Calculated properties

compound, symmetry, system, functional, remark, result, measured
NaScS2, R3m, on the lattice of NaAlS2, HSE06+BSE, -, binding energy E_bind of the lowest momentum-direct exciton 0.299 eV; optical gap (lowest bright exciton) 2.921 eV; 589 nm refractive index with excitonic contributions included 2.924, -
La2AsTe, R-3m, +0.5% (11-20) biaxial strain, hybrid DFT (HSE06), -, lowest zone-centre optic mode frequency (negative when imaginary) 96.77 cm-1, -
In2Al2N2PAs, Cm, -, DFT (PBEsol), -, electronic DOS in a window of about ±0.4 eV centered on the Fermi energy 0.145 states/eV per atom; maximum zone-centre vibrational frequency of the computational cell 666.0 cm-1; mixing enthalpy with respect to Cm In4N2PAs and Cm Al4N2PAs 3.740 meV atom⁻¹, -
ordered HgSe0.4Te0.6, R3m, -, PET-MAD-S 1.6 (machine-learned potential), without LO-TO splitting, top zone-centre optical mode 168 cm-1, -
Rb2PbF2Cl2, I4/mmm, -, DFT (PBEsol), -, "elastic stiffness coefficient c13 9.53 GPa; elastic stiffness coefficient c33 35.93 GPa; elastic stiffness coefficient c44 5.89 GPa; Poisson's ratio (Voigt–Reuss–Hill average) 0.301; speed of sound (longitudinal, polycrystalline) 3.095 km s⁻¹; polycrystalline transverse sound velocity 1.650 km s⁻¹", -
Mo3MnS8, R-3m, -, hybrid DFT (HSE06), -, electronic DOS in a window of about ±0.4 eV centered on the Fermi energy 0.368 states/eV per atom; electron spin polarization in an energy window around EF 21.14 %; maximum local spin moment 3.498 μB, -
Al3Ga4InAs8, R3m, -, PET-OMat-S (machine-learned potential), without LO-TO splitting, top zone-centre optical mode 363 cm-1, -
Mo3TiCN, Imm2, -, DFT (r2SCAN), -, bulk resistivity at room temperature 36.7 μΩ-cm, -
Ni2ZrSi2, I4/mmm, -0.75% axial strain in the [001] direction, DFT (PBEsol), -, 300 K lattice-scattering resistivity in the basal plane 15.38 μΩ-cm; phonon-limited electrical resistivity ρc at 300 K 8.638 μΩ-cm; electron-phonon coupling constant λ 0.287; mean free path of electrons at 300 K 8.613 nm, -
Y3CdC, Pm-3m, -, hybrid DFT (HSE06), -, theoretical bandgap 0.00 eV, -
A7 antimony, -, -1% (11-20) biaxial strain, PBEsol+SOC, -, average volume per atom 29.5 Å³/atom, unstrained Sb (R-3m): volume = 30.20 Å³/atom (diffraction)
Al5Ni2Ru3, P4/mmm, -, rSCAN, -, electronic DOS in a window of about ±0.2 eV centered on the Fermi energy 0.535 states/eV per atom, -
K2MgCdAs2, P-4m2, -, DFT (r2SCAN), doubtful, orientationally averaged effective hole mass (harmonic average) 0.552 m₀, -
ordered Ge0.125Si0.875, Cmm2, -, DFT (r2SCAN), -, average volume per atom 21.5 Å³/atom, -
InV4C2As, P-6m2, -, PET-OMAD-S (machine-learned potential), -, Voigt–Reuss–Hill shear modulus 100.9 GPa; E_VRH 252.5 GPa; elastic stiffness coefficient c11 285.4 GPa; elastic stiffness coefficient c12 93.16 GPa; elastic stiffness coefficient c13 121.8 GPa; elastic stiffness coefficient c33 275.2 GPa, -
Au3RhTa4, I4/mmm, -, DFT (PBEsol), -, "speed of sound (longitudinal, polycrystalline) 4.474 km s⁻¹; polycrystalline transverse sound velocity 2.317 km s⁻¹; θD^el 303.6 K", -
hexagonal barium bromide, P-62m, +3% axial strain in the [1-100] direction, PET-OMat-S+D3(BJ) (machine-learned potential), -, average volume per atom 34.2 Å³/atom, unstrained BaBr2 (Pnma): volume = 33.90 Å³/atom (diffraction)
K2SnHfTe2Se2, P2/m, -, DFT (r2SCAN), -, mass per unit volume 5.176 g/cc; avg. NN distance rNN 2.980 angstrom; a 7.632 angstrom; lattice parameter b 4.179 angstrom; c-axis length 8.197 angstrom; interaxial angle β in the conventional cell 104.7 degrees, -
InHg2AgTe2Se2, Fmm2, -, MS0, -, mixing enthalpy with respect to I-42m AgHg2InSe4 and I-42m AgHg2InTe4 10.31 meV atom⁻¹, -
SrCaS2, R-3m, -, PET-OMat-S (machine-learned potential), -, bulk modulus B 52 GPa, -
SnInZn6, P-6m2, -, hybrid DFT (HSE06), doubtful, electronic DOS in a window of about ±0.2 eV centered on the Fermi energy 0.280 states/eV per atom, -
PbSi4C, Imm2, -1.2% axial strain in the [010] direction, DFT (PBEsol), -, lowest zone-centre optic mode frequency (negative when imaginary) 61.99 cm-1, -
CaLaZnIn, Imm2, -, HSE12s, -, theoretical bandgap 0.00 eV, -
Au3Mg2Sb, P-3m1, constrained to the Mg2Ir3Sb lattice, DFT (LDA), -, electronic DOS in a window of about ±0.2 eV centered on the Fermi energy 0.286 states/eV per atom, -
In3AlN3P, P3m1, -, HISS, -, theoretical smallest direct gap 0.277 eV, -
Ti2W, I4/mmm, -3% biaxial strain in the (001) plane, DFT (r2SCAN), -, lowest zone-centre optic mode frequency (negative when imaginary) 184.2 cm-1, -
ZnIn2SnN4, I-4, -, AM05, -, theoretical bandgap 0.00 eV, -
Hg2CdZnSeTe3, Pmm2, -, MACE-MPA-0 (machine-learned potential), without LO-TO splitting, top zone-centre optical mode 157 cm-1, -
Zr4N2AsSb, P-6m2, -, SevenNet-l3i5 (machine-learned potential), doubtful: it relaxed to a cell whose proportions differ from the given one's by over 8%, lowest zone-centre optic mode frequency (negative when imaginary) 60.22 cm-1, -
ordered MgS0.25Te0.75, R3m, -, DD-r2SCANH+SOC, -, theoretical smallest direct gap 3.175 eV, -
ZnNa2KH5, Immm, -1% (001) biaxial strain, hybrid DFT (HSE06), -, theoretical bandgap 1.91 eV, -
IrW, P4/mmm, -, DFT (PBEsol), -, θD^el 424.4 K, -